{"compound": "Ti3HfO8", "space_group": "Cm", "system": "+3.6% biaxial strain in the (001) plane", "method": "DFT-PBE", "hole mass (harmonic mean over directions) [m_e]": 1.433}
{"compound": "WC-type NbN", "space_group": "P-6m2", "method": "DFT-PBE", "density of states at the Fermi level [states/eV per atom]": 0.111}
{"compound": "19H-silicon carbide", "system": "+1.5% biaxial strain in the (11-20) plane", "method": "DFT-PBEsol", "mean electron effective mass [electron masses]": 0.41, "measured": "unstrained SiC (phase not stated): electron mass = 0.6 m_e"}
{"compound": "Al6Fe6Gd", "space_group": "Immm", "method": "PBE+U", "formation energy [eV per atom]": -0.4}
{"compound": "GeBi3SbSe7", "space_group": "P3m1", "method": "GLLB-SC", "mean electron effective mass [electron masses]": 0.17}
{"compound": "InScY4N6", "space_group": "P-6m2", "method": "MACE-MPA-0 (machine-learned potential)", "formation energy [eV per atom]": -1.4}
{"compound": "stannite copper cadmium germanium selenide", "space_group": "I-42m", "system": "-3.6% biaxial strain in the (001) plane, other dimensions held", "method": "PBEsol+U", "energy relative to the unstrained cell [meV/atom]": 28.92, "mean in-plane stress, positive in tension [GPa]": -6.143}
{"compound": "SiGe", "space_group": "P2_1/m", "method": "CHGNet 0.3.0 (machine-learned potential)", "remark": "without LO-TO splitting", "highest zone-center phonon frequency [cm⁻¹]": 435, "measured": "Si0.5Ge0.5 (diamond-type random alloy, Fd-3m): highest zone-centre phonon = 490 cm⁻¹ (film, 300 K, Raman scattering)"}
{"compound": "Sn2SiGe3", "space_group": "P3m1", "system": "-1.5% biaxial strain in the (0001) plane", "method": "PET-OMAD-S (machine-learned potential)", "volume [Å³ per atom]": 25}
{"compound": "spinel disodium tungstate", "method": "DFT-PBE", "computed band gap [eV]": 4.9}
{"compound": "Ag2Pd5Fe3", "space_group": "C2/m", "method": "DFT-PBE", "volume [Å³ per atom]": 15}
{"compound": "L12 NbRu3", "space_group": "Pm-3m", "system": "-2.4% biaxial strain in the (001) plane", "method": "DFT-PBE", "lowest optical phonon at the zone centre (negative if imaginary) [cm⁻¹]": 141.6}
{"compound": "TiHfS4", "space_group": "Cmmm", "system": "+3% biaxial strain in the (001) plane", "method": "DFT-PBE", "remark": "doubtful: the gap is so narrow that the bands may be crossed or inverted", "computed band gap [eV]": 0.1}
{"compound": "Cd2SeTe", "space_group": "P3m1", "system": "+3% biaxial strain in the (0001) plane", "method": "PET-OMat-S (machine-learned potential)", "remark": "without LO-TO splitting", "highest zone-center phonon frequency [cm⁻¹]": 159}
{"compound": "InGaAl2N4", "space_group": "P3m1", "method": "DFT-PBE", "computed band gap [eV]": 1.2}
{"compound": "NiCoI4", "space_group": "C2/m", "system": "+3% biaxial strain in the (100) plane", "method": "rev-vdW-DF2", "volume [Å³ per atom]": 29}
{"compound": "Al3GaN4", "space_group": "P-43m", "system": "-2% biaxial strain in the (001) plane", "method": "GW (G₀W₀@PBE)", "computed band gap [eV]": 4.6, "measured": "Al0.75Ga0.25N (alloy, wurtzite, P63mc): band gap = 5.25 eV (film, 300 K, deep-UV photoluminescence)"}
{"compound": "Al2PSb", "space_group": "P-4m2", "method": "DFT-PBEsol", "elastic constant C33 [GPa]": 99.61, "elastic constant C44 [GPa]": 44.85}
{"compound": "GaAlSe3", "space_group": "Cm", "method": "DFT-PBEsol", "mean electron effective mass [electron masses]": 0.17}
{"compound": "B1 yttrium arsenide", "system": "at 4.5 GPa", "method": "DFT-PBEsol", "density of states within about 0.2 eV of the Fermi level [states/eV per atom]": 0.119}
{"compound": "Zr2HfBa3O9", "space_group": "P4/mmm", "method": "mBJ", "remark": "doubtful", "hole mass (harmonic mean over directions) [m_e]": 1.504}
{"compound": "MoTiN2", "space_group": "P-6m2", "system": "at 6 GPa", "method": "DFT-PBEsol", "density of states within about 0.2 eV of the Fermi level [states/eV per atom]": 0.339, "mean Fermi velocity [10⁵ m/s]": 2.074}
{"compound": "ScGa2AlO6", "space_group": "R3", "method": "DFT-PBEsol", "mean electron effective mass [electron masses]": 0.36}
{"compound": "SnZrTe4", "system": "2D sheet", "method": "DFT-PBE", "density of states within about 0.2 eV of the Fermi level [states/eV per atom]": 0.314}
{"compound": "TaAlCa2O6", "space_group": "P4/mmm", "method": "DFT (LDA)", "computed smallest direct gap [eV]": 2.225}
{"compound": "MgCdSnGeO6", "space_group": "R3", "method": "DFT-PBEsol", "volume [Å³ per atom]": 11}
{"compound": "Fe3Ni3Si2", "space_group": "Pmmm", "system": "-1% biaxial strain in the (100) plane", "method": "DFT (LDA)", "computed band gap [eV]": 0.0}
{"compound": "Zn3MgO4", "space_group": "P3m1", "system": "-1% biaxial strain in the (0001) plane", "method": "DFT-r2SCAN", "energy relative to the unstrained cell [meV/atom]": 1.535, "mean in-plane stress, positive in tension [GPa]": -2.171}
{"compound": "Mg3Zn3S5Se", "space_group": "P3m1", "system": "on the lattice of Cd3Zn3S5Se", "method": "HSE06@PBE", "computed smallest direct gap [eV]": 2.662}
{"compound": "Sc3GaO6", "space_group": "R3", "method": "DFT (LDA)", "density [g/cm³]": 4.620, "mean distance to the nearest neighbour [Å]": 1.993, "lattice constant a [Å]": 5.200, "lattice constant c [Å]": 13.84, "mean distance from the Sc site to its 6 nearest neighbours [Å]": 2.101}
{"compound": "gallium(II) sulfide", "system": "2D sheet", "method": "HSE06@PBE", "electron affinity [eV]": 3.6}
{"compound": "Sn2Pb2Se3Te", "space_group": "P4/mmm", "method": "DFT (LDA)", "volume [Å³ per atom]": 28}